With SCAN, we obtain for SiGe (space group P3m1) a computed smallest direct gap of 0.931 eV.

When AlN (P63mc) is measured, the volume is 10.43 Å³/atom (diffraction). Calculations on B1 aluminium nitride with PBEsol yield a volume of 8 Å³/atom.

Experiment gives unstrained GaAs (F-43m) a band gap of 1.42 eV (300 K, bulk). Calculations on GaAs (space group F-43m) (on the lattice of GaP) with PBE+SOC yield a computed band gap of 1.0 eV.

Calculations on lithium gallium disulfide (space group P3̄m1) with PBEsol yield a lowest optical phonon at the zone centre (negative if imaginary) of 149.4 cm⁻¹, a mean electronic relative permittivity of 7.466, a long-wavelength refractive index (mean over directions) of 2.732 and a birefringence (extraordinary less ordinary index) of -0.259.

With vdW-DF-C09, we obtain for Ca2BiNbO6 (space group P4/mmm) (remark: doubtful: it includes the strain energy of another functional's geometry) an energy of formation of -2.3 eV/atom.

With PBE, we obtain for MnCdTe2 (space group R3m) (spins alternating (10-10) planes) (remark: doubtful: it includes the strain energy of another functional's geometry) an energy relative to the ferromagnetic start of -48.72 meV per Mn atom.

Calculations on baddeleyite (zirconium(IV) oxide) with AM05 (remark: doubtful) yield a hole mass (harmonic mean over directions) of 3.259 m_e.

With optB88-vdW, we obtain for Cl₃Cu₄I (space group P4̄3m) (-2% biaxial strain in the (111) plane) a hole mass (harmonic mean over directions) of 0.681 m_e, an energy relative to the unstrained cell of 3.732 meV/atom and a mean in-plane stress, positive in tension of -1.207 GPa.

In the lab, NiFe (P4/mmm) shows a volume of 11.49 Å³/atom (diffraction). Calculations on NiFe (space group Pm-3m) with LDA yield a volume of 11 Å³/atom.

Calculations on Ge₂HfO₈Ti (space group Immm) with r2SCAN yield a lowest optical phonon at the zone centre (negative if imaginary) of 79.98 cm⁻¹.

With WC, we obtain for InN₂Sc (space group P3̄m1) a hole mass (harmonic mean over directions) of 0.406 m_e.

Calculations on CHfNZr (space group P6̄m2) (-3% biaxial strain in the (0001) plane) with PBE yield a density of states at the Fermi level of 0.267 states/eV per atom, an energy relative to the unstrained cell of 41.96 meV/atom and a mean in-plane stress, positive in tension of -18.50 GPa.

With PBEsol, we obtain for Mg₂O₃Zn (space group P3̄m1) (+2% biaxial strain in the (0001) plane) a static permittivity of 16.

Calculations on YGaN2 (space group P-4m2) with GW (G0W0 from PBE) yield a computed band gap of 1.2 eV.

Calculations on scandium sesquioxide (space group C2/m) (-1.2% uniaxial strain along [001]) with r2SCAN yield a hole mass (harmonic mean over directions) of 2.491 m_e, an energy relative to the unstrained cell of 1.334 meV/atom and a uniaxial stress, positive in tension of -2.632 GPa.

Calculations on SrCaTiMnO6 (space group Pmmm) (-0.75% biaxial strain in the (001) plane) with RPBE yield a computed band gap of 0.2 eV.